Task: estimate the DFT-LDA result for LuNaK₂F₆ (I4/m, #87) (remark: doubtful: it includes the strain energy of another functional's geometry).
Answer: enthalpy of formation -3.47 eV/atom

Task: estimate the r2SCAN meta-GGA result for ZnHg₂Mg₂S₅ (R3m, #160).
Answer: softest optical mode frequency at q = 0 (negative if unstable) 19.03 cm⁻¹

Task: estimate the HISS+SOC result for ZrGeO₄ (Pmn2₁, #31).
Answer: theoretical minimum direct band gap 4.780 eV

Task: estimate the HSE06 hybrid DFT result for Zn₃Be₂S₂Se₃ (R3m, #160) (remark: doubtful: it includes the strain energy of another functional's geometry).
Answer: enthalpy of formation -0.89 eV/atom

Q: What does DFT-LDA give for In₂SnSe₄ (R-3m, #166)?
A: The softest optical mode frequency at q = 0 (negative if unstable) is 19.18 cm⁻¹.

Task: estimate the MACE-MPA-0 (machine-learned potential) result for AgInSSe (R-3m, #166).
Answer: average volume per atom 24.6 A^3/atom

Q: What does DFT-LDA give for Au₂InAsS₄ (P1, #1) (at 2 GPa)?
A: The theoretical energy gap is 0.58 eV.

Q: What does MS-B86bl give for ZnCrF6 (R-3)?
A: The total magnetic moment per atom is 0.25 μB/atom.

Experimentally, Al2O3 (corundum, R-3c) has a thermal conductivity of 0.3 W/(cm K) (in the basal plane, 298 K). Experimentally, Al2O3 (phase not stated) has a thermal conductivity of 40 W/(m K) (single crystal, 300 K). Experimentally, Al2O3 (sapphire, R-3c) has a thermal conductivity of 0.42 W/(cm K), or 42 W/(m K) (single crystal, along c).
Q: What does PET-MAD-S 1.6 (machine-learned potential) give for Al₂O₃ (P6₃/mmc, #194)?
A: The Tr(κ_L)/3 at 300 K is 13.33 W/mK, the in-plane (⊥ c) lattice thermal conductivity at 300 K is 12.98 W/mK, the c-axis lattice thermal conductivity at 300 K is 14.04 W/mK and the isotopically pure lattice thermal conductivity κ_pure at 300 K, averaged over x, y and z is 13.34 W/mK.

Task: estimate the PET-OMat-S (machine-learned potential) result for scheelite-type VYO₄ (I4₁/a, #88) (+2% uniaxial strain along [001]).
Answer: strain-induced change in total energy 2.017 meV per atom and stress along the uniaxial loading direction (positive for tension) 2.639 GPa

Task: estimate the r2SCAN meta-GGA result for Cu₄K₄SeS₃ (Imm2, #44) (-2.4% biaxial strain in the (010) plane) (remark: without LO-TO splitting).
Answer: maximum zone-center phonon frequency (no LO-TO splitting) 354 cm⁻¹

Task: estimate the r2SCAN meta-GGA result for BiPbCsF₆ (P312, #149) (remark: doubtful).
Answer: directionally averaged hole effective mass (harmonic mean) 2.696 m₀

Q: What does r2SCAN meta-GGA give for Zn₂MgBeTe₄ (P-42m, #111) (remark: without LO-TO splitting)?
A: The maximum zone-center phonon frequency (no LO-TO splitting) is 401 cm⁻¹.

Task: estimate the HSE06 hybrid DFT result for In₃ZnBa (I-4m2, #119).
Answer: average volume per atom 28.2 A^3/atom

Q: What does r2SCAN+rVV10 give for MoHfS₃Te (P3m1, #156)?
A: The average volume per atom is 21.7 A^3/atom.

Q: What does PET-MAD-S 1.6 (machine-learned potential) give for NaBrF₂ (P6₃/mmc, #194)?
A: The softest optical mode frequency at q = 0 (negative if unstable) is -43.99 cm⁻¹.

Q: What does r2SCAN+D4 give for Zn₃BeTeS₃ (R3m, #160)?
A: The theoretical energy gap is 1.98 eV.

Q: What does HSE06 hybrid DFT give for Ga₃In₂P₂As₃ (Imm2, #44) (-2% biaxial strain in the (001) plane)?
A: The first-shell Ga bond distance (max.) is 2.455 Å and the perpendicular strain ε_⊥ along the (001) normal is 1.821 %.

Q: What does DFT-LDA give for HfZr3I8 (R3m) (remark: doubtful: it includes the strain energy of another functional's geometry)?
A: The enthalpy of formation is -1.27 eV/atom.

Q: What does HSE06+BSE give for VGaO₄ (I4₁/amd, #141) (at 6 GPa)?
A: The electron–hole binding energy of the lowest direct excitonic state is 1.082 eV, the lowest bright exciton energy is 3.625 eV and the RI at 589 nm (incl. excitons) is 2.299.

Task: estimate the r2SCAN meta-GGA result for CuO (P42/mmc) (on the lattice of PdO).
Answer: ⟨d_NN⟩ 2.034 Å and Cu-site bond length averaged over the 4 nearest neighbours 2.034 Å

Task: estimate the HSEsol result for CuYSrS₃ (Cmcm, #63).
Answer: theoretical energy gap 2.19 eV

Task: estimate the optB88-vdW result for In₂NiAgAu₂ (P-4m2, #115) (remark: doubtful: it includes the strain energy of another functional's geometry).
Answer: enthalpy of formation 0.02 eV/atom

Task: estimate the DFT (PBEsol) result for PbSnIn₂ (I-4m2, #119) (-1% uniaxial strain along [010]).
Answer: average volume per atom 27.1 A^3/atom

Q: What does AM05 give for BeCd₃N₂O (P4/mmm, #123) (remark: doubtful: it includes the strain energy of another functional's geometry)?
A: The enthalpy of formation is -0.11 eV/atom.

Task: estimate the PET-OMat-S (machine-learned potential) result for In₃PdRh₂Mg₃ (P-62m, #189).
Answer: average volume per atom 18.3 A^3/atom

Task: estimate the DFT (PBEsol) result for ZnPd₂Nb (I4/mmm, #139).
Answer: average volume per atom 14.8 A^3/atom

Experimentally, unstrained CoPdO2 (R-3m) has a plasma energy of 0.285 eV (single crystal, along c, 295 K, polarized reflectance).
Task: estimate the r2SCAN meta-GGA result for CoPdO₂ delafossite (+1.5% uniaxial strain along [0001]) (remark: doubtful: two programs disagree under PBEsol).
Answer: intraband plasma frequency ω_p (E ∥ c) 0.273 eV and product of resistivity and electron mean free path along the c direction 4111 10⁻¹⁶ Ω m²

Task: estimate the GFN1-xTB (tight binding) result for AlGaIn₂P₄ (Pm, #6) (-3% uniaxial strain along [010]).
Answer: average volume per atom 23.6 A^3/atom

Q: What does HSE06 hybrid DFT give for Tl₂SeI₄ (I4/mmm, #139)?
A: The theoretical minimum direct band gap is 2.198 eV.

Task: estimate the LDA (VWN) result for RuBaTe (P-6m2, #187).
Answer: product of resistivity and electron mean free path along the c direction 250.3 10⁻¹⁶ Ω m²

Task: estimate the PBEsol+DMFT result for HfMnO₃ (R-3, #148) (on the lattice of MnPtO3).
Answer: largest lasting magnetic moment of any d shell in the paramagnetic regime 4.814 μ_B and largest instantaneous d-electron local moment 4.833 μ_B